Computed values

Compound & Space group & Theory & Remark & Formation energy [eV per atom] & observed \\
\hline
Pb4SnS5 & R-3m & PET-OMAD-S (machine-learned potential) & - & -0.53 & - \\
Ga$_8$P$_7$As & Fmm2, orthorhombic & PBEsol & - & -0.39 & - \\
K$_3$GaP$_2$ & C2/c, monoclinic & SCAN & doubtful: it includes the strain energy of another functional's geometry & -0.46 & - \\
Sn$_7$Ge$_7$Si$_2$ & P3m1, trigonal & PBEsol & - & 0.07 & - \\
MgZnSe$_2$ & P4/mmm, tetragonal & BEEF-vdW & - & -0.82 & - \\
H$_4$MnP$_3$NS$_6$ & R3, rhombohedral & r²SCAN & - & -0.42 & - \\
CaBNO5 & P3121 & r²SCAN & - & -1.69 & - \\
Pr2CrGa2 & C2/m & PBE & - & -0.29 & - \\
Mg$_2$LaInSi & I4mm, tetragonal & HSE06 & doubtful: it includes the strain energy of another functional's geometry & -0.44 & - \\
RbAuI$_4$O$_{12}$ & C2, monoclinic & PBEsol+D3(BJ) & doubtful: it includes the strain energy of another functional's geometry & -0.45 & - \\
Fe4CoTl5 & P4/mmm & PBEsol & - & 0.65 & - \\
TaHf$_2$C$_2$ & R-3m, rhombohedral & r2SCAN+rVV10 & doubtful: it includes the strain energy of another functional's geometry & -0.87 & - \\
Li2SiTe3 & Imm2 & PET-OMAD-S+D3(BJ) (machine-learned potential) & - & -0.44 & - \\
Sc$_2$STe$_2$ & R-3m, rhombohedral & SCAN & doubtful: it includes the strain energy of another functional's geometry & -1.55 & - \\
HfSnPtTe6 & Cm & PBEsol & - & -0.39 & - \\
LaAg$_3$Sb$_2$ & P-3m1, trigonal & r²SCAN & - & -0.51 & - \\
ZrTe$_2$ (zirconium(IV) telluride) & R-3m, rhombohedral & LDA & - & -0.87 & ZrTe2 (P-3m1): formation enthalpy -294.1 kJ/mol, or -1.016 eV/atom (powder, 298.15 K, fluorine combustion calorimetry) \\
Cs4Pb2Cl4IBr3 & Amm2 & rSCAN & doubtful: it includes the strain energy of another functional's geometry & -1.78 & - \\
CaIn$_2$CdCl$_6$ & R3, rhombohedral & LDA & doubtful: it includes the strain energy of another functional's geometry & -1.46 & - \\
V$_3$Fe$_2$ & P4/mmm, tetragonal & PBEsol & - & -0.15 & - \\
NbCo$_2$Al & P4/mmm, tetragonal & PBEsol & - & -0.38 & - \\
Ba$_2$NiPtSe$_6$ & P-3m1, trigonal & PBEsol & - & -0.91 & - \\
TiPt$_2$Se$_6$ & C2/m, monoclinic & rev-vdW-DF2 & - & -0.57 & - \\
Zn$_8$Se$_3$Te$_5$ & P3m1, trigonal & SevenNet-0 (machine-learned potential) & - & -0.56 & - \\
Mg$_2$CdSe$_2$Te & Cmc2$_1$, orthorhombic & PET-MAD-S 1.6 (machine-learned potential) & - & -1.13 & - \\
HfVSe$_3$Te & P3m1, trigonal & rVV10 & - & -0.84 & - \\
Sn4Ge2S3Te3 & Pm & r²SCAN & doubtful: it includes the strain energy of another functional's geometry & -0.22 & - \\
Pb$_5$C$_2$Ge$_3$ & R3m, rhombohedral & PBEsol & - & 0.90 & - \\
MgCdCu3Al & P63mc & r²SCAN & - & -0.18 & - \\
PbMgSn$_2$Se$_4$ & Cmmm, orthorhombic & PBEsol & - & -0.65 & - \\
HfMnSe4 & C2/m & r2SCAN+rVV10 & - & -1.07 & - \\
Li$_3$BiO$_4$ & I-42m, tetragonal & r2SCAN-L & - & -1.63 & - \\